Computed values

## Mg2SnSiO6 (R3), +2.4% uniaxial strain along [0001]
MACE-MPA-0+D3(BJ) (machine-learned potential) results
volume: 10.3 Å³ per atom

## Sr2TiNbO6 (P4/mmm), -3% biaxial strain in the (001) plane
PBEsol results
volume: 11.9 Å³ per atom

## 1T-HfS2 (P-3m1)
PBE+D3(BJ) results
volume: 21.6 Å³ per atom

## matlockite-type ClFSr (#129), (001) in-plane biaxial strain of -1.2%
PBE results
volume: 20.4 Å³ per atom
experiment: unstrained ClFSr (P4/nmm): volume = 19.74 Å³/atom (diffraction)

## Nb2AuCuSi4 (P-4m2)
PBEsol results
volume: 14.6 Å³ per atom

## ordered Mg₀.₈Zn₀.₂O (#166), uniaxial strain ∥ [0001]: -0.5%
SevenNet-0 (machine-learned potential) results
volume: 9.7 Å³ per atom

## cubic AsB, P = 4 GPa
MACE-MPA-0 (machine-learned potential) results
volume: 13.6 Å³ per atom
experiment: AsB (F-43m) at ambient pressure: volume = 13.63 Å³/atom (diffraction)

## N₂NbV (#25), uniaxial strain ∥ [100]: -1%
MACE-MPA-0 (machine-learned potential) results
volume: 9.9 Å³ per atom

## Se (P3121), +1% biaxial strain in the (0001) plane
vdW-DF2 results
volume: 31.5 Å³ per atom
experiment: unstrained Se (P3221): volume = 27.10 Å³/atom (diffraction)

## GaInO₃ (#8)
PBE results
volume: 12.5 Å³ per atom
experiment: GaInO3 (P63/mmc): volume = 11.42 Å³/atom (diffraction)

## AgClInP (#187)
SevenNet-l3i5 (machine-learned potential) results
remark: doubtful: it relaxed to a cell whose proportions differ from the given one's by over 8%
volume: 28.5 Å³ per atom

## ordered Zr₀.₂₅Ti₀.₇₅Si (#36)
MACE-MPA-0 (machine-learned potential) results
volume: 15.6 Å³ per atom

## ordered Hg₀.₅Zn₀.₅Se (#156)
PET-OMat-S (machine-learned potential) results
volume: 27.1 Å³ per atom

## ordered PbGe₂.₅Si₂.₅ (#156)
PBEsol results
volume: 24.1 Å³ per atom

## Ca₄PS₈V (#12)
PBE results
volume: 21.6 Å³ per atom

## Ni₂SiTa₃ (#227), P = 7.5 GPa
PBEsol results
volume: 13.7 Å³ per atom

## As₂Ga₇N₂P₃ (#44)
PW91 results
volume: 19.0 Å³ per atom

## Mn₂OSe (#166)
PBEsol results
volume: 13.2 Å³ per atom

## F₂N₂SnV (#6)
PBEsol results
volume: 12.3 Å³ per atom

## rock-salt BaTe
PET-OMat-S (machine-learned potential) results
volume: 44.6 Å³ per atom
experiment: volume = 42.62 Å³/atom (diffraction)

## ordered ZnS₀.₅Se₀.₅ (#186), (0001) in-plane biaxial strain of +2%
Stillinger-Weber (force field) results
volume: 21.9 Å³ per atom

## BiO₃Sc (#160)
PBE results
volume: 15.1 Å³ per atom
experiment: BiO3Sc (C2): volume = 13.73 Å³/atom (diffraction)

## C₇HfTa₄W₂ (#160)
PBEsol results
volume: 10.9 Å³ per atom

## PdPtTe2 (P-3m1), +2.4% uniaxial strain along [1-100]
PBE results
volume: 22.3 Å³ per atom